Crystal, Symmetry, System, Theory, Result, expt.
beta-GaSe, P63/mmc, -, r2SCAN+D3(BJ), "calculated direct gap E_g,dir 1.498 eV", "smallest direct gap = 1.97 eV (powder, diffuse reflectance)"
GeZr2S3Se3, P3m1, -0.75% biaxial strain in the (10-10) plane, HSE06, "calculated direct gap E_g,dir 1.441 eV", -
CdZn₄S₃Te₂, R3m, "biaxial ε_∥ = +0.75%, (11-20) plane", vdW-DF-C09, "calculated direct gap E_g,dir 0.369 eV", -
SrBi₂ZrO₆, R3, pressurized to 2 GPa, HSE12s, "calculated direct gap E_g,dir 4.350 eV", -
Ag2LuGaSe4, I-4, -, PBE0, "calculated direct gap E_g,dir 2.897 eV; shear modulus (VRH average) 12.18 GPa; aggregate Young's modulus Y (VRH) 33.79 GPa; elastic stiffness c11 58.42 GPa; elastic stiffness c12 42.81 GPa; elastic stiffness c13 45.27 GPa", -
NaGaSiO₄, I-4, -, DD-r2SCANH, "calculated direct gap E_g,dir 8.569 eV", -
BaCaCdSe₃, Cmcm, -, r2SCAN0, "calculated direct gap E_g,dir 3.728 eV", -
In2O3, R-3, +2.25% shear strain between [11-20] and [1-100], GW (G0W0 from HSE06), "calculated direct gap E_g,dir 3.027 eV", "unstrained In2O3 (cubic, Ia-3): band gap = 2.8 eV (direct)"
GaAl₃P₃Sb, Pmm2, -, DD-r2SCANH, "calculated direct gap E_g,dir 1.699 eV", -
GeS₂, Fdd2, "[001], [010] shear strain component = +1.5%", rVV10, "calculated direct gap E_g,dir 2.429 eV", -
YGaF6, Fm-3m, -1% biaxial strain in the (001) plane, DD-r2SCANH, "calculated direct gap E_g,dir 13.18 eV", -
SrMg₇O₈, P3m1, -, r2SCAN0+SOC, "calculated direct gap E_g,dir 5.913 eV", -